First-principles data

- Co2MnGe in Fm-3m: r²SCAN magnetization M 1.25 μ_B/atom [expt.: saturation moment per atom = 1.245 μB (5 K, SQUID magnetometry)]
- Li2Mn3TiO8 in C2/m: r2SCAN+U magnetization M 0.00 μ_B/atom
- Na2HgTe2 in Ibam: r2SCAN+rVV10 magnetization M 0.00 μ_B/atom
- YZnGa in P63/mmc: r²SCAN magnetization M 0.00 μ_B/atom
- KCo2Se3 in P2_1/m: r²SCAN magnetization M 0.00 μ_B/atom
- Y2CTe in R-3m: r²SCAN magnetization M 0.00 μ_B/atom
- K2NiO2 in I4/mmm: r2SCAN+U magnetization M 0.00 μ_B/atom
- BaSn3S4 in P2_1/m: r2SCAN+rVV10 magnetization M 0.00 μ_B/atom
- ZrTi3N4 in Cmmm: GGA-PBEsol magnetization M 0.00 μ_B/atom
- CaFe3Si4O12 in C2: r2SCAN+U magnetization M 0.00 μ_B/atom
- La2Ni3P4 in P-4m2: r²SCAN magnetization M 0.00 μ_B/atom
- alpha-copper(II) orthovanadate: r2SCAN+U+rVV10 magnetization M 0.00 μ_B/atom
- Ca10Si3O12(SO4)3F2 in Pm: r²SCAN magnetization M 0.00 μ_B/atom
- Pb3TiO6 in Cmc2_1: r2SCAN+rVV10 magnetization M 0.00 μ_B/atom
- lanthanum hafnium oxide in Cmc2_1: r²SCAN magnetization M 0.00 μ_B/atom
- Nb3Cr3N in Fd-3m: r²SCAN magnetization M 0.10 μ_B/atom
- Ag2HgSiTe4 in I-4: r²SCAN magnetization M 0.00 μ_B/atom
- indium monobismuthide in P4/nmm: r²SCAN magnetization M 0.00 μ_B/atom
- KAlTe2 in I4/mcm: r²SCAN magnetization M 0.00 μ_B/atom
- LiFe6Ge5 in R-3m: r²SCAN magnetization M 0.02 μ_B/atom
- Ba2SnS4 in P2_1/c: r2SCAN+rVV10 magnetization M 0.00 μ_B/atom
- copper(II) chromite in I4_1/amd: r2SCANh magnetization M 0.00 μ_B/atom [expt.: net moment = 0.104 μB/atom (at 2 K, by SQUID magnetometry, on a powder)]
- Ca2SBr2 in P-3m1: r²SCAN magnetization M 0.00 μ_B/atom
- Sc4Al2O9 in P2_1/c: r²SCAN magnetization M 0.00 μ_B/atom